How well do first-principles methods describe YbPt2B (P6222)?

### Lattice constant a
| source | value | notes |
|---|---|---|
| r2SCAN | 5.389 Å | calculated |
| measured | 5.249 Å | hexagonal CePt2B-type, powder X-ray diffraction |

### Lattice constant c
| source | value | notes |
|---|---|---|
| r2SCAN | 7.664 Å | calculated |
| measured | 7.874 Å | hexagonal CePt2B-type, powder X-ray diffraction |